[PBEsol] TaNbP2 [Pc, #7], biaxially strained by +3% in the (001) plane: lattice constant a = 4.828 Å, lattice constant b = 4.829 Å, lattice constant c = 6.004 Å, density = 8.701 g/cm³, mean distance to the nearest neighbour = 2.528 Å, shortest distance from P to its first shell of neighbours = 2.527 Å
[PBE] MnFeSe2 [P-3m1, #164], uniaxial strain ∥ [0001]: -0.8%: volume = 16.6 Å³ per atom
[PBE+D3(BJ)] Ge3Si3C2 [Pmm2], +3.6% biaxial strain in the (001) plane: density of states within about 0.4 eV of the Fermi level = 0.113 states/eV per atom
[HSE06@PBE] SnGe3Si2N8 [Pm, #6], biaxially strained by +1.5% in the (001) plane, cell otherwise fixed: theoretical band gap = 3.69 eV
[PBE+U] Ag2Ni3NbO8 [R-3m]: volume = 12.2 Å³ per atom
[PET-OMat-S (machine-learned potential)] Pb2MgMoO6 [I4/m, #87], biaxially strained by -3% in the (001) plane, cell otherwise fixed: energy relative to the unstrained cell = 22.30 meV/atom, mean in-plane stress, positive in tension = -9.933 GPa
[r2SCAN] Sc2InN3 [P-3m1, #164], biaxially strained by +1% in the (10-10) plane (remark: doubtful): mean electron mass = 0.57 electron masses
[WC] Bi4NO4I [C2/m, #12]: theoretical band gap = 0.31 eV
[PBEsol] Cr2AlAs [P21, #4], biaxially strained by +1.5% in the (100) plane: volume = 13.3 Å³ per atom
[r2SCAN] InAlPSb [Pmm2, #25]: volume = 27.3 Å³ per atom
[RPBE] GeSb2S4, sheet, under an in-plane biaxial strain of +1% (remark: doubtful): ionization potential = 4.96 eV
[LAK] Sc4InN5 [C2/m, #12] (remark: doubtful: it includes the strain energy of another functional's geometry): energy of formation = -1.64 eV per atom
[r2SCAN] PbFeTaO5 [C2/c]: net moment = 0.00 μB per atom
[PET-MAD-S 1.6 (machine-learned potential)] CaF2-type nickel disilicide, uniaxial strain ∥ [110]: -3%: lowest optical phonon at the zone centre (negative if imaginary) = 317.0 cm⁻¹
[PET-OMat-S (machine-learned potential)] K2SnWO6 [Fm-3m, #225]: lowest optical phonon at the zone centre (negative if imaginary) = 124.0 cm⁻¹
[PBE+D3(BJ)] cinnabar-type mercury selenide, biaxially strained by +1.5% in the (0001) plane: volume = 26.3 Å³ per atom [measured: unstrained HgSe (F-43m): volume 28.07 Å³/atom (diffraction)]